DFT-r2SCAN predicts that Al3Ga2NP4 (P1) has a computed band gap of 1.89 eV.
BLYP gives the (110) surface plane of Nb2WCrC2 (P4mm) (4.4 Å thick film) a computed band gap of 0.00 eV.
DFT-r2SCAN predicts that ordered Cd0.25Zn0.75Se (I-42m) has a computed band gap of 1.60 eV. When Cd0.25Zn0.75Se (alloy, F-43m) is measured, the band gap is 2.46 eV (film, 15 K, photoluminescence).
optB88-vdW gives SrLaSi3 (Cmcm) a computed band gap of 0.00 eV.
DFT-PBEsol gives ordered RhAl1.5In1.5 (Pmc21) a computed band gap of 0.00 eV.
DFT-PBEsol gives the (100) surface plane of UNi2P2 (I4/mmm) (7.4 Å thick film) a computed band gap of 0.00 eV.
DFT-HSE06 gives the (100) surface plane of YbMn2Ge2 (I4/mmm) (3.9 Å thick film) a computed band gap of 0.00 eV.
DFT-PBEsol gives Sc2Au2Zn3 (C2/m) a computed band gap of 0.00 eV.
DFT-r2SCAN predicts that Ir12Co2Ni (I4/m) has a computed band gap of 0.00 eV.
DFT-HSE06 predicts that β-OsP4 (P-1) has a computed band gap of 2.03 eV. In the lab, it shows a band gap of 0.6 eV (h, triclinic, powder, 450 to 500 K, thermal gap, twice the resistivity activation energy, resistivity vs temperature).
HSEsol gives the (100) surface plane of FePt4Ni3 (I4/mmm) (9.5 Å thick film) a computed band gap of 0.00 eV.
DFT (LDA) gives the (100) surface of epsilon-HFeO2 (Pmn21) (8.3 Å film) a computed band gap of 0.00 eV.
DFT-PBEsol gives the (11-20) surface of Mo2Ru4CuAl (R-3m) (4.3 Å film) a computed band gap of 0.00 eV.
optPBE-vdW gives Sn4As3Se (Cmmm) a computed band gap of 0.00 eV.
DFT-HSE06 predicts that InPS2Se2 (C2) has a computed band gap of 2.91 eV.
HSE12s predicts that La3CoAl3Sn2 (P-62m) has a computed band gap of 0.00 eV.
MS-B86bl predicts that the (111) surface plane of VCr (Fd-3m) (16.6 Å thick film) has a computed band gap of 0.00 eV.
DFT-r2SCAN predicts that the (010) surface of Ta2VO6 (C2/m) (3.7 Å film) has a computed band gap of 0.23 eV.
DFT-r2SCAN predicts that the (11-20) surface plane of Cs4ZnAs2 (R-3m) (6.2 Å thick film) has a computed band gap of 0.76 eV.
HSE06+D3(BJ) gives Sb3AsSe8 (Cm) a computed band gap of 1.03 eV.
MS0 predicts that ordered MnSi1.5Ge0.5 (Amm2) has a computed band gap of 0.00 eV.
DFT-r2SCAN predicts that La3GaC (C2/m) has a computed band gap of 0.00 eV.
MS-B86bl gives the (100) surface of Np (P4/nmm) (11.4 Å film) a computed band gap of 0.00 eV. In the lab, bulk Np (β, P4/nmm) shows a band gap of 0 eV (metallic, no gap).
DFT-HSE06 gives a (0001) film of IrZn2Ge (about 8 Å thick (on the ordered crystal's own axes), with Cu for the outermost Zn) a computed band gap of 0.00 eV.
rVV10 predicts that an isolated sheet of RhPCl2 (P3m1) (1 monolayer) has a computed band gap of 1.82 eV.
rev-vdW-DF2 gives the (100) surface plane of TaWMo (Fmm2) (4.8 Å thick film) a computed band gap of 0.00 eV.
HISS predicts that Pd4Al (P213) has a computed band gap of 0.00 eV.
DFT-HSE06 gives the (001) surface plane of Co2PdNi6 (C2/m) (7.1 Å thick film) a computed band gap of 0.00 eV.
optB88-vdW gives La2ZrRuAs2O2 (P-4m2) a computed band gap of 0.00 eV.
DFT-r2SCAN predicts that ordered Mg0.5Zn0.5La (Fm-3m) has a computed band gap of 0.00 eV.
DFT-HSE06 gives the (010) surface plane of ScHfGe4 (Amm2) (3.8 Å thick film) a computed band gap of 0.00 eV.
DFT-PBEsol gives Cu12AlAg3 (Immm) (remark: doubtful: it relaxed to a cell whose proportions differ from the given one's by over 8%) a computed band gap of 0.00 eV.